Simulation summary

Calculations on NaCl-type lanthanum monosulphide with r2SCAN+rVV10 yield a unit-cell parameter a of 5.866 angstrom. Experimentally, it has a = 5.842 Å (NaCl type).

With r2SCAN+D4, we obtain for orthorhombic bismuth orthotantalate a unit-cell parameter a of 5.644 angstrom, a lattice parameter b of 11.764 angstrom and a length of lattice vector c of 4.969 angstrom. Measurements on it find a = 5.638, b = 11.773, c = 4.961 Å (diffraction, on the paper's own axes).

Calculations on LaSbS₂Br₂ [P2₁/c] with DFT-r2SCAN yield a unit-cell parameter a of 8.796 angstrom, a lattice parameter b of 9.320 angstrom, a length of lattice vector c of 17.847 angstrom and a β angle of 103.90 °.

Calculations on TiRh [P4/mmm] with DFT-HSE06 yield a unit-cell parameter a of 2.931 angstrom and a length of lattice vector c of 3.400 angstrom. Measurements on it find a = 4.173 Å (CuAu type).

With PBE0, we obtain for BaEu2ZnO5 [Pnma] a unit-cell parameter a of 12.504 angstrom, a lattice parameter b of 5.770 angstrom and a length of lattice vector c of 7.192 angstrom. In experiments on it, a = 12.536, b = 5.791, c = 7.179 Å (powder X-ray Rietveld refinement, on the paper's own axes).

Calculations on CaC2 [I4/mmm] with vdW-DF3-opt2 yield a unit-cell parameter a of 3.828 angstrom and a length of lattice vector c of 6.356 angstrom. In experiments on it, a = 3.88 Å.

Calculations on delafossite AgInO2 [R-3m] with optB88-vdW yield a unit-cell parameter a of 3.314 angstrom and a length of lattice vector c of 19.068 angstrom. When it is measured, a = 3.276, c = 18.875 Å (3-layer polytype, powder X-ray diffraction).

With optB86b-vdW, we obtain for magnesium tetraboride [Pnma] a unit-cell parameter a of 5.482 angstrom, a lattice parameter b of 4.397 angstrom and a length of lattice vector c of 7.408 angstrom. When it is measured, a = 5.464, b = 4.428, c = 7.472 Å (diffraction, on the paper's own axes).

Calculations on SrSn₂Se₄ [Fdd2] with HSEsol (remark: it relaxed far from the starting structure) yield a unit-cell parameter a of 20.952 angstrom, a lattice parameter b of 20.928 angstrom and a length of lattice vector c of 15.089 angstrom. Measurements on it find a = 21.892, b = 21.893, c = 13.547 Å (293 K, diffraction, on the paper's own axes).

Calculations on AuBe5-type ZrNi₅ with r2SCANh yield a unit-cell parameter a of 6.651 angstrom. Experiment gives ZrNi5 (F-43m) a = 6.72 Å.

With r2SCAN+rVV10, we obtain for iron trigallide [P4₂/mnm] a unit-cell parameter a of 6.168 angstrom and a length of lattice vector c of 6.465 angstrom. Experiment gives it a = 6.265, c = 6.557 Å (powder X-ray diffraction with Si internal standard).

With r2SCAN-L, we obtain for BaHgS₂ [Pmc2₁] a unit-cell parameter a of 4.247 angstrom, a lattice parameter b of 14.461 angstrom and a length of lattice vector c of 7.385 angstrom. In the lab, it shows a = 4.217, b = 14.409, c = 7.335 Å (296 K, diffraction, on the paper's own axes).

Calculations on BaEr2CuO5 [Pnma] with r2SCAN0 yield a unit-cell parameter a of 12.011 angstrom, a lattice parameter b of 5.593 angstrom and a length of lattice vector c of 7.037 angstrom. Experimentally, it has a = 12.12, b = 5.613, c = 7.093 Å (diffraction, on the paper's own axes).

With B3LYP, we obtain for B19 TiPd a unit-cell parameter a of 4.563 angstrom, a lattice parameter b of 2.871 angstrom and a length of lattice vector c of 4.921 angstrom. In the lab, it shows a = 4.55 Å (powder, X-ray diffraction, on the paper's own axes).

With HSE06+D3, we obtain for pyrite-type platinum diantimonide a unit-cell parameter a of 6.370 angstrom. In the lab, it shows a = 6.43 Å (cubic).

With r2SCAN+rVV10, we obtain for gamma′-trinickel aluminide [Pm-3m] a unit-cell parameter a of 3.516 angstrom. Experimentally, it has a = 3.566 Å (L1_2).

With rev-vdW-DF2, we obtain for gamma-indium(II) selenide a unit-cell parameter a of 4.056 angstrom and a length of lattice vector c of 25.126 angstrom. When it is measured, a = 4.005, c = 24.96 Å (rhombohedral, X-ray diffraction).

With r2SCAN+D4, we obtain for rhodium monosilicide [P2₁/c] a unit-cell parameter a of 4.552 angstrom, a lattice parameter b of 4.562 angstrom, a length of lattice vector c of 5.547 angstrom and a β angle of 115.35 °. In the lab, it shows a = 4.588, b = 4.568, c = 5.535 Å (on the paper's own axes).

Calculations on calcium titanosilicate [C2/c] with DFT-r2SCAN yield a unit-cell parameter a of 6.574 angstrom, a lattice parameter b of 8.697 angstrom, a length of lattice vector c of 7.038 angstrom and a β angle of 113.81 °.

Calculations on α-beryllium monoxide with rVV10 yield a unit-cell parameter a of 2.720 angstrom and a length of lattice vector c of 4.421 angstrom. As measured, it has a = 2.698, c = 4.377 Å (bromellite (zincite type), 299 K, X-ray diffraction).

Calculations on lutetium nickel borocarbide [I4/mmm] with DFT (LDA) yield a unit-cell parameter a of 3.395 angstrom and a length of lattice vector c of 10.367 angstrom. As measured, it has a = 3.464, c = 10.631 Å (diffraction).

Calculations on bismuth copper selenium oxide [P4/nmm] with r2SCANh yield a unit-cell parameter a of 3.909 angstrom and a length of lattice vector c of 9.008 angstrom. As measured, BiCuOSe (P4/nmm) has a = 3.926, c = 8.918 Å (ZrCuSiAs-type tetragonal, ceramic, 300 K, XRD Rietveld refinement).

With DFT-PBEsol, we obtain for RbCuZrSe₃ [Cmcm] a unit-cell parameter a of 3.853 angstrom, a lattice parameter b of 15.181 angstrom and a length of lattice vector c of 10.080 angstrom. When it is measured, a = 3.895 Å (single crystal, 293 K, single-crystal X-ray diffraction, on the paper's own axes).

With DFT-r2SCAN, we obtain for RTA (RTA) a unit-cell parameter a of 13.274 angstrom, a lattice parameter b of 6.700 angstrom and a length of lattice vector c of 10.761 angstrom. Experimentally, it has a = 13.218, b = 6.65, c = 10.761 Å (10 K, diffraction, on the paper's own axes).